Calculated properties

| crystal | space group | experiment | functional | remark | heat of formation [eV atom⁻¹] |
|---|---|---|---|---|---|
| O1 Se4 Zn5 | I-4m2 | - | LDA | - | -0.8 |
| Ba1 Cu2 Mg1 P2 | P-3m1 | - | PBEsol | - | -0.6 |
| Be1 Cd2 S2 Se1 | I-4m2 | - | r2SCAN | - | -0.8 |
| In1 P1 S1 | P21/m | - | AM05 | - | -0.3 |
| ordered Mg0.25Cd0.25Hg0.5Se | Cm | - | r2SCAN | - | -0.7 |
| Mo1 P3 Ta1 W1 | Cm | - | MS-PBEl | doubtful: it includes the strain energy of another functional's geometry | -0.6 |
| Br2ICl | C2/m | - | LDA | - | -0.5 |
| K1 Na1 Se1 | R-3m | - | PBEsol+D3 | - | -0.8 |
| Cd1 Cu1 F1 Te1 | P4/nmm | - | HSE06 | - | -0.9 |
| Br3 Cl3 Cs2 Te1 | Cm | - | PBEsol+D3(BJ) | - | -1.7 |
| Al1 La1 Mg1 Pb2 | P3m1 | - | r2SCAN | - | -0.4 |
| CdHg4S5 | Imm2 | - | PBEsol | - | -0.3 |
| Be1 Na1 Sb1 | P63/mmc | - | PBEsol | - | -0.2 |
| ZnGeO3 (zinc metagermanate) | Pmma | - | rVV10 | - | -1.6 |
| Sc2C3N6 | C2/m | - | r2SCAN | - | -0.8 |
| CuAu-ordered copper indium disulfide | P-4m2 | CuInS2 (I-42d): formation enthalpy -222 kJ/mol (give or take 0.034, from 902 to 1,110 K, by Knudsen-cell mass spectrometry) | PET-OMat-S+D3(BJ) (machine-learned potential) | - | -0.5 |